Q: What does r2SCAN give for MgBeTe2 [I-42d, No. 122]?
A: The volume is 28 Å³/atom.

Task: estimate the r2SCAN result for Mg2NiZn3 [R-3m, No. 166].
Answer: formation energy -0.2 eV/atom

Task: estimate the HSE06 result for double perovskite Sr2TbRuO6 (remark: 4f levels left out).
Answer: calculated least direct gap 2.56 eV

Task: estimate the HSE06+D3 result for 4H-PbI2.
Answer: calculated band gap 2.8 eV
When PbI2 (P63mc) is measured, the band gap is 2.44 eV (nanostructure, 27 nm, band-edge photoluminescence peak wavelength).

Q: What does r2SCAN+rVV10 give for TaVC [P2/m, No. 10]?
A: The width of the hyperbolic range of photon energy is 0.00 eV, the chroma C* is 1, the lightness L* is 77, the redness a* is 0.00, the yellowness b* is 1 and the least plasma energy over polarisations is 3.21 eV.

Q: What does r2SCAN+rVV10 give for Sc7As2Te2 [Imm2, No. 44]?
A: The density is 4.97 g/cm³, the energy above competing phases is 52 meV/atom, the cohesive energy is 4.78 eV/atom and the states at Fermi level is 0.50 per eV per atom.

Task: estimate the r2SCANh, of the electrons alone, at long wavelengths result for AgCu2TaS4 [P-42m, No. 111].
Answer: birefringence 0.101 and refractive index 2.226

Q: What does r2SCAN+U give for wolframite-type ZnMoO4?
A: The formation energy is -1.9 eV/atom.
Experiment gives ZnMoO4 (P-1) a formation enthalpy of -1139.7 kJ/mol.